Simulation summary

formula & symmetry & functional & mean atomic volume [Å3/atom] & experiment \\
\hline
PuCe₃O₄Cl₄ & P4mm, #99 & r2SCAN+U & 19.0 & - \\
In₃Na₂Ge & Cm, #8 & DFT (r2SCAN) & 25.9 & - \\
PdCo₂Zr₅ & I4/mcm, #140 & DFT (r2SCAN) & 18.6 & - \\
RhMn₄S₈ & C2/m, #12 & DFT (r2SCAN) & 17.5 & - \\
CaCuAl3 & Pnma & DFT (r2SCAN) & 18.4 & - \\
In₆MgLa & P4/mmm, #123 & DFT (r2SCAN) & 25.9 & - \\
Zn₄Au₂Sc₃ & C2/m, #12 & DFT (r2SCAN) & 17.6 & - \\
Ni₂Co & I4₁/amd, #141 & DFT (r2SCAN) & 10.6 & - \\
skutterudite Co2Ge3Te3 & R-3 & DFT (r2SCAN) & 20.7 & - \\
Hf₁₅SiO₃₂ & P1, #1 & DFT (r2SCAN) & 11.4 & - \\
PaPdRbTe₃ & Cmcm, #63 & r2SCAN+rVV10 & 32.0 & - \\
CaRbICl₂ & P4/mmm, #123 & r2SCAN+rVV10 & 35.1 & - \\
Zn₄AuCu & C2/m, #12 & DFT (r2SCAN) & 15.1 & - \\
Pt₂Co₂Zr₇ & Imm2, #44 & DFT (r2SCAN) & 19.7 & - \\
K2Au2SnS4 & P-1 & r2SCAN+rVV10 & 26.4 & volume = 26.85 Å³/atom (diffraction) \\
PuBaRbO₄ & I4mm, #107 & r2SCAN+U & 18.4 & - \\
PdCu₂F₈ & C2/m, #12 & r2SCAN+rVV10 & 11.9 & - \\
Ga₃InMg₄Ba₂ & P4̄m2, #115 & DFT (r2SCAN) & 26.9 & - \\
Rb2ScTe3O12 & R-3m & DFT (r2SCAN) & 15.2 & - \\
AgPt₃Pd₂ & P4/mmm, #123 & DFT (r2SCAN) & 15.4 & - \\
CoK₅O₂Se & P4/mmm, #123 & r2SCAN+rVV10 & 26.7 & - \\
VTiSi & Pnma, #62 & DFT (r2SCAN) & 14.3 & - \\
Sn₂Ni₉Zr & P4/mmm, #123 & DFT (r2SCAN) & 12.6 & - \\
BiTlRb₂ & P2₁/m, #11 & r2SCAN+rVV10 & 44.7 & - \\
Hf3Ni3Sb4 & I-43d & DFT (r2SCAN) & 18.5 & - \\
YTmRb₂Se₄ & P2/m, #10 & r2SCAN+rVV10 & 29.7 & - \\
LiCr2N3 & Cmcm & DFT (r2SCAN) & 10.0 & - \\
AuPd₂Ba₅ & I4/mcm, #140 & DFT (r2SCAN) & 36.2 & - \\
NiAuSn2 & P-3m1 & DFT (r2SCAN) & 19.5 & - \\
FeMn₃N & Cmmm, #65 & DFT (r2SCAN) & 12.1 & - \\
Ta₂Th₂O₉ & C222₁, #20 & DFT (r2SCAN) & 12.9 & volume = 12.79 Å³/atom (diffraction) \\
Au₂Ag₃Y₃ & P6̄2m, #189 & DFT (r2SCAN) & 22.6 & - \\